DFT results

Compound & Space group & Case & Theory & Result & measured \\
\hline
K$_5$PtAuO$_2$ & P4/mmm & - & DFT (r2SCAN) & C$_{44}$ 8.72 GPa; Poisson's ratio (Hill) 0.276; speed of sound (longitudinal, polycrystalline) 3.294 km/s; isotropic aggregate V$_S$ 1.832 km/s; elastic-constant Debye temperature T$_D$ 199.2 K & - \\
Fe$_6$In$_2$N & P4/mmm & - & PET-OMat-S (machine-learned potential) & C$_{44}$ 67.17 GPa; Poisson's ratio (Hill) 0.285; speed of sound (longitudinal, polycrystalline) 4.562 km/s; isotropic aggregate V$_S$ 2.500 km/s; elastic-constant Debye temperature T$_D$ 355.4 K & - \\
ScSb$_2$O$_4$Cl & P4/mmm & - & SevenNet-l3i5 (machine-learned potential) & C$_{44}$ 18.68 GPa; Poisson's ratio (Hill) 0.310; speed of sound (longitudinal, polycrystalline) 5.177 km/s; isotropic aggregate V$_S$ 2.719 km/s; elastic-constant Debye temperature T$_D$ 365.5 K & - \\
SrAgSb & P$\bar{6}$m2 & - & PET-MAD-S 1.6 (machine-learned potential) & C$_{44}$ 22.00 GPa; Poisson's ratio (Hill) 0.233; speed of sound (longitudinal, polycrystalline) 3.622 km/s; isotropic aggregate V$_S$ 2.139 km/s; elastic-constant Debye temperature T$_D$ 230.2 K & SrAgSb (P63/mmc): longitudinal speed of sound 3.803 km/s (polycrystal, 295 K, ultrasonic pulse), transverse speed of sound 2.236 km/s (polycrystal, 295 K, ultrasonic pulse), Debye temperature 243 K (polycrystal, from elastic constants, from room-temperature ultrasonic sound velocities) \\
Ti4CoHg3 & P4/mmm & on the lattice of Ti4CoZn3 & PET-OMat-S (machine-learned potential) & C$_{44}$ 2.24 GPa; Poisson's ratio (Hill) 0.467 & - \\
Sc$_3$CoGa$_3$Ge$_2$ & P$\bar{6}$2m & - & PET-OMat-S (machine-learned potential) & C$_{44}$ 75.80 GPa; Poisson's ratio (Hill) 0.239; speed of sound (longitudinal, polycrystalline) 5.407 km/s; isotropic aggregate V$_S$ 3.164 km/s; elastic-constant Debye temperature T$_D$ 405.5 K & - \\
Ta$_2$TiCo$_9$ & R3m & - & EAM (force field) & C$_{44}$ 59.05 GPa; Poisson's ratio (Hill) 0.343; speed of sound (longitudinal, polycrystalline) 5.213 km/s; isotropic aggregate V$_S$ 2.550 km/s; elastic-constant Debye temperature T$_D$ 368.5 K & - \\
MgTiFe$_4$ & F$\bar{4}$3m & - & DFT (LDA) & C$_{44}$ 115.0 GPa; largest atomic spin magnetic moment 1.344 Bohr magnetons; magnetocrystalline anisotropy energy E$_{MCA}$ (positive favors an easy axis) 0.000 meV atom⁻¹; uniaxial magnetocrystalline anisotropy constant K$_u$ (positive for easy axis) 0.000 MJ/m³; M$_{orb}$ for the most magnetic atomic species 0.037 Bohr magnetons; Poisson's ratio (Hill) 0.281 & - \\